First-principles data

BeCdHgSe3 (space group P3m1); PET-OMat-S (machine-learned potential); bulk modulus: 49 GPa
GeN8Si3Zn4 (space group P-4); PET-OMAD-S (machine-learned potential); lowest optical phonon at the zone centre (negative if imaginary): 140.5 cm⁻¹
GeBiSbSe4 (space group I-4m2); DFT-PBE; volume: 28.2 Å³/atom
LiNaS2 (space group P63/mmc), biaxially strained by +0.75% in the (0001) plane; SevenNet-l3i5+D3(BJ) (machine-learned potential); volume: 18.6 Å³/atom
In2PAs (space group P-4m2), +4.5% uniaxial strain along [001], other dimensions held; GFN1-xTB (tight binding); energy relative to the unstrained cell: 12.82 meV/atom; uniaxial stress, positive in tension: 3.279 GPa
Y2CdZrO6 (space group P21/c), -1.5% uniaxial strain along [100]; DFT-PBE; longest distance from Cd to its first shell of neighbours: 2.218 Å; mean transverse strain: 0.361 %
In6MoO12 (space group R-3); PET-OMAD-S (machine-learned potential); elastic constant C44: 72.86 GPa; Poisson's ratio (Hill average): 0.319; longitudinal speed of sound in a polycrystal: 5.937 km/s; transverse speed of sound in a polycrystal: 3.059 km/s; elastic Debye temperature: 441.5 K
barium iron tantalate (space group P4/mmm); WC (remark: not the ground state); net moment: 0.42 μB/atom
lithium aluminum telluride (space group R3m); PBE+D3(BJ); mean electron mass: 0.13 m_e
AsK2SbSn2 (space group P3m1), under uniaxial strain of +1% in the [1-100] direction; DFT-PBE (remark: doubtful: the gap is so narrow that the bands may be inverted); hole mass (harmonic mean over directions): 0.347 m_e
MoReS2Te2, isolated sheet, uniaxial ε = -1.2% along the shortest lattice translation; DFT-PBEsol; transverse strain in the plane: 0.305 %
rock-salt PbSe (space group Fm-3m), -2% biaxial strain in the (001) plane; GFN1-xTB (tight binding); volume: 25.0 Å³/atom; vs experiment: unstrained PbSe (Fm-3m): volume = 28.71 Å³/atom (diffraction)
BC8 carbon, biaxially strained by -2.4% in the (110) plane; Tersoff (force field); energy relative to the unstrained cell: 20.83 meV/atom; mean in-plane stress, positive in tension: -26.74 GPa
FeMnNi (space group I4mm); PET-OMat-S (machine-learned potential) (remark: not the ground state); volume: 11.3 Å³/atom
Hf2PtS5Se, isolated sheet, ΔL/L0 = +2% along the in-plane direction orthogonal to a shortest lattice vector, other dimensions clamped; HSE06@PBE; theoretical smallest direct gap: 2.107 eV
Pb4SSeTe2 (space group Pmm2); PET-MAD-S 1.6 (machine-learned potential) (remark: without LO-TO splitting); top optical phonon: 163 cm-1
Li2NbO6Ta (space group R3), biaxially strained by +2% in the (0001) plane; DFT-PBE; strain normal to the (0001) plane: -1.059 %
orthorhombic magnesium germanium nitride (space group Pna21); HSE06@PBE; theoretical band gap: 3.87 eV; vs experiment: MgGeN2 (Pna21): band gap = 4.28 eV (film, optical transmittance)
NaPb3 (space group P4/mmm); MACE-MPA-0 (machine-learned potential) (remark: doubtful); shear modulus (Hill average): 12.13 GPa; Young's modulus (Hill average): 32.46 GPa; elastic constant C11: 46.22 GPa; elastic constant C12: 27.04 GPa; elastic constant C44: 14.19 GPa; highest zone-centre vibration of the computed cell: 133.4 cm⁻¹
MoSeTe (space group R3m); PET-OMat-S+D3(BJ) (machine-learned potential); elastic constant C44: 21.61 GPa; Poisson's ratio (Hill average): 0.216
CdI2, sheet, -1.5% biaxial strain in its plane; HSE06@PBE; ionization energy: 6.70 eV
phosphorus triiodide (space group R-3); DFT-HSE06; theoretical band gap: 2.67 eV
HfO8Zr3 (space group Amm2), under uniaxial strain of +2.25% in the [010] direction; CHGNet 0.3.0+D3(BJ) (machine-learned potential); volume: 11.4 Å³/atom
Al8Fe4Sc (space group I4/mmm); DFT-PBE; energy of formation: -0.42 eV/atom
HfNb2O8Zr (space group Pmm2), biaxially strained by +0.75% in the (001) plane; DFT-PBE; energy relative to the unstrained cell: 1.971 meV/atom; mean in-plane stress, positive in tension: 4.011 GPa
cadmium gallate spinel; DFT-r2SCAN; static permittivity: 11.0
S4SnV, isolated sheet, in the unit cell of NbSnS4; DFT-PBEsol; work function: 6.08 eV
rhombohedral barium titanate; CHGNet 0.3.0 (machine-learned potential); energy relative to the Amm2 structure: 1.50 meV/atom
BiBr3, sheet; SCAN; ionization energy: 7.62 eV
Al6PdZn (space group Pmmm), under uniaxial strain of -3% in the [100] direction; PET-MAD-S 1.6 (machine-learned potential); volume: 15.0 Å³/atom
LiAgCl2 (space group P4/mmm); DFT-HSE06; theoretical band gap: 3.55 eV
GeO4Si (space group Cmmm), under uniaxial strain of +3% in the [010] direction; PET-OMat-S (machine-learned potential); energy relative to the unstrained cell: 9.600 meV/atom; uniaxial stress, positive in tension: 11.09 GPa